SrPd4BiAs2 [P4/mmm]
functional: r2SCAN
Sr 4d partial density of states at the Fermi level per eV per Sr atom: 0.27
Pd 4d partial density of states at the Fermi level per eV per Pd atom: 0.33
Bi 6s partial density of states at the Fermi level per eV per Bi atom: 0.048
Bi 6p partial density of states at the Fermi level per eV per Bi atom: 0.61
As 4s partial density of states at the Fermi level per eV per As atom: 0.064
As 4p partial density of states at the Fermi level per eV per As atom: 0.36

tetragonal Ba2F2OSe2V2 [I4/mmm, No. 139]
functional: r2SCAN
Ba 5p orbital occupancy per atom: 5.9
band center ε_5p − E_VBM of occupied Ba states: -13.95 eV
V 3d orbital occupancy per atom: 3.6
band center ε_3d − E_VBM of occupied V states: -1.77 eV
O 2p orbital occupancy per atom: 5.1
band center ε_2p − E_VBM of occupied O states: -4.98 eV

monoclinic F6Fr3Np [C2/m, No. 12]
functional: r2SCAN
formation energy from the elements: -3.3 eV atom⁻¹

Rb2Ni2PoO6 [C2/m]
functional: r²SCAN+U
Rb 4p orbital occupancy per atom: 5.9
band center ε_4p − E_VBM of occupied Rb states: -10.04 eV
Ni 3d orbital occupancy per atom: 8.2
band center ε_3d − E_VBM of occupied Ni states: -2.45 eV
Po 6p orbital occupancy per atom: 1.4
band center ε_6p − E_VBM of occupied Po states: -4.84 eV

tetragonal Al5RhSc [P4/mmm, No. 123]
functional: r2SCAN
bulk modulus B: 110 GPa

trigonal Mg12Sn7Sr2 [P-3, No. 147]
functional: r2SCAN
bulk modulus B: 44 GPa

SnIrTe [P21]
functional: r²SCAN shifted to the HSE06 gap
n∞: 4.34
optical permittivity ε_opt: 18.8
n at 589 nm: 4.71
long-wavelength refractive-index anisotropy: 0.129
birefringence at 589 nm: 0.230
optical absorption edge at 1 μm⁻¹ (direct transitions only): 1.20 eV

B2 thulium antimonide
functional: r²SCAN+rVV10
average volume per atom: 26 A^3/atom
lab value: TmSb (Fm-3m): volume = 28.14 Å³/atom (diffraction)

hexagonal GaLa3NiS7 [P63, No. 173]
functional: r2SCAN
EFG tensor eigenvalue Vzz for La: -10.5 ×10²¹ V/m²
La-site field-gradient asymmetry parameter: 0.97
modulus of the lanthanum nuclear quadrupole coupling e²Qq/h: 52.1 MHz
highest La NQR frequency: 10.0 MHz
EFG tensor eigenvalue Vzz for Ni: 1.18 ×10²¹ V/m²
Ni-site field-gradient asymmetry parameter: 0.00

cubic CrF6GaRb2 [Fm-3m, No. 225]
functional: r²SCAN+U
electron effective mass m*: 11.00 m₀

PdCuAu2 [P4/mmm]
functional: r2SCAN
L* (CIELAB colour): 83
redness (a*): 1
CIELAB yellow-blue coordinate b*: 8
C*ab: 8

triclinic IrNb9S20 [P-1, No. 2]
functional: r²SCAN+rVV10
modulus of rigidity: 29.4 GPa
Young modulus: 71.6 GPa
Poisson's ratio (μ): 0.22
mass density: 4.70 g/cm^3
bulk modulus: 34.4 GPa
AU: 3.7